DFT results

Compound, Symmetry, Case, Method, Remark, Atomic volume [Å³/atom], measured
NiPbH6 (nickel lead hydride), #166, -, r2SCAN, -, 9.1, -
Al2AsIn3P4, #160, -, SOGGA11, -, 24.2, -
Cr-Ru-Fe-Ga compound CrRuFeGa, #216, -, TM, -, 12.2, -
CrMoAs2, Pmc21, -, r2SCAN, -, 15.1, -
PbSi8C, R3m, -, GFN1-xTB (tight binding), -, 21.3, -
C4Ca3MgN8, #166, -, LDA, -, 13.0, -
B2S2O9, C2, at 3 GPa, r2SCAN+D3(BJ), -, 9.8, -
GeMgO3, #11, uniaxial strain ε = -3% along [010], MACE-MPA-0+D3(BJ) (machine-learned potential), -, 12.0, "unstrained GeMgO3 (C2/c): volume = 10.88 Å³/atom (293 K, diffraction)"
Mn2GeIn, P4/mmm, -, PBEsol, -, 14.2, -
W-Rh-Al compound WRh2Al, #123, +1% isotropic strain within the (100) plane, LDA, -, 13.7, -
MgHg2Pb2Se5 (magnesium mercury lead selenide), #119, -, r2SCAN, -, 32.6, -
Ag2Ba2O2Te2Zn, #139, -, SevenNet-0+D3(BJ) (machine-learned potential), -, 22.0, -
Sr6IrO (strontium iridium oxide), #162, uniaxial strain ε = +1.6% along [0001], HISS, -, 41.0, -
CuMoF6 (copper molybdenum fluoride), #148, -, PBEsol, -, 13.1, -
MnRePt6Ni, Fmm2, -, r2SCAN, doubtful, 14.6, -
GaIn7P5Sb3, #160, +0.75% isotropic strain within the (0001) plane, HSEsol, -, 27.7, -
CdHg2Se2Te3Zn2, #1, "ordering with P1 symmetry, 59% of pairs unlike", PBEsol, -, 29.2, -
AsP3Si2Zn2, #5, -, PET-OMat-S (machine-learned potential), -, 20.0, -
MgPd2, Pnma, -, HISS, -, 15.4, -
MgSiO3 post-perovskite, Cmcm, -1% biaxial strain in the (001) plane, PBEsol, -, 8.0, unstrained MgSiO3 (Pbca): volume = 10.42 Å³/atom (diffraction)
Cd3Hg2Se4Te, Imm2, -, LDA, -, 28.7, -
Ru-Al compound RuAl2, #70, -, r2SCAN+SOC, -, 13.7, -
Ru-Pt compound Ru3Pt, #44, -, vdW-DF3-opt1, -, 13.9, -
Ag-In-Ga compound Ag4InGa, #63, -, r2SCAN, -, 18.1, -